Simulation summary

diamond (C)
functional: optB86b-vdW
calculated band gap: 4.16 eV
experiment: band gap 5.6 eV (diamond)

beta-Ga₂O₃
functional: GGA-PBE
calculated band gap: 1.96 eV
experiment: band gap 4.8 eV (β, 298 K)

trigonal Mn₃Co₆Zn₂Sb [P3̄m1, No. 164]
functional: GGA-PBE
calculated band gap: 0.00 eV

monoclinic HfNbO₄ [P2₁, No. 4]
functional: LDA
calculated band gap: 0.00 eV

cubic Cs₂PdAuF₆ [Fm3̄m, No. 225]
functional: WC
calculated band gap: 0.00 eV

Sn2Pb6Se5Te3 [Pm]
functional: HSE06@PBE
calculated band gap: 0.61 eV

cubic MnPtNi₆ [Fm3̄m, No. 225], [001] axis strained uniaxially by +2.25%
functional: GGA-PBE
calculated band gap: 0.00 eV

trigonal Pb₂SbBr [P3m1, No. 156], constrained to the Pb₂SbI lattice
functional: RPBE
calculated band gap: 0.60 eV

tetragonal Ag₆O₂ClI [P4/mmm, No. 123]
functional: GGA-PBE
calculated band gap: 0.00 eV

monoclinic HfTiSn₂S₈ [C2/m, No. 12]
functional: TASK
calculated band gap: 0.89 eV

tetragonal Pb₂ZrTiO₆ [P4/mmm, No. 123]
functional: HSE
calculated band gap: 2.85 eV

rhombohedral SnGe₅Si₂ [R3m, No. 160], (0001) in-plane biaxial strain of +1.5%, no out-of-plane cell relaxation
functional: GGA-PBE
calculated band gap: 0.00 eV

monoclinic Sn₂GeSiO₈ [C2, No. 5], (001) plane strained biaxially by -1.5%
functional: GGA-PBEsol
calculated band gap: 2.60 eV

Sr2H2ClBr [P4mm], at 16 GPa
functional: HSE06@PBE
calculated band gap: 3.94 eV

InTe, nanosheet
functional: AM05
calculated band gap: 1.50 eV

rock salt ZrC, [001] axis strained uniaxially by +3%
functional: LDA
calculated band gap: 0.00 eV

trigonal InBN₂ [P3m1, No. 156]
functional: HSE
calculated band gap: 1.90 eV

GeTiO4 [P312], -1% biaxial strain in the (0001) plane
functional: GGA-PBEsol
calculated band gap: 3.95 eV

monoclinic CdZnS₂ [Pm, No. 6], (001) in-plane biaxial strain of +1.5%, no out-of-plane cell relaxation
functional: GGA-PBEsol
calculated band gap: 1.22 eV

tetragonal WMoO₆ [P4mm, No. 99], (001) plane strained biaxially by +0.75%
functional: GGA-PBE
calculated band gap: 0.18 eV

BaPd2As2 [C2/m]
functional: revTPSS
calculated band gap: 0.00 eV
experiment: BaPd2As2 (P4/mmm): band gap 0 eV (a metal, no gap)

SrAgSBr [P4/nmm]
functional: HSE06@PBE
calculated band gap: 1.90 eV

SnSiO4 [Pmn21], +1.5% biaxial strain in the (100) plane, other dimensions held
functional: HSE06@PBE
calculated band gap: 3.53 eV

monoclinic Ge₃SiO₈ [C2/m, No. 12], [001] axis strained uniaxially by -1.6%
functional: HSE06@PBE
calculated band gap: 4.35 eV

monoclinic SnGe₃O₈ [C2/m, No. 12]
functional: rev-vdW-DF2
calculated band gap: 0.91 eV

tetragonal PbRuO₂Se [P4/mmm, No. 123], external pressure of 15 GPa
functional: GGA-PBE
calculated band gap: 0.00 eV

LiH [Fm-3m], -0.8% uniaxial strain along [111]
functional: GW (G0W0 from LDA)
calculated band gap: 4.62 eV

orthorhombic InGaAlAs₃ [Imm2, No. 44]
functional: GW (G0W0 from PBE)
calculated band gap: 0.97 eV

tetragonal SrTiO₃ [P4mm, No. 99]
functional: GGA-PBEsol
calculated band gap: 1.83 eV
experiment: SrTiO3 (Pm-3m): band gap 3.2 eV (bulk)

rhombohedral GaAl₃O₆ [R3̄, No. 148], R3̄ ordering, 12% unlike pairs
functional: PBE0@PBE
calculated band gap: 7.45 eV
experiment: GaAl3O6 (alloy, R-3c): band gap 7.88 eV (film, XPS energy-loss onset)

C49 ZrSi₂
functional: vdW-DF2
calculated band gap: 0.00 eV
experiment: band gap 0 eV (metallic, no gap)

zinc blende SiSn
functional: GW (G0W0 from PBE)
calculated band gap: 0.90 eV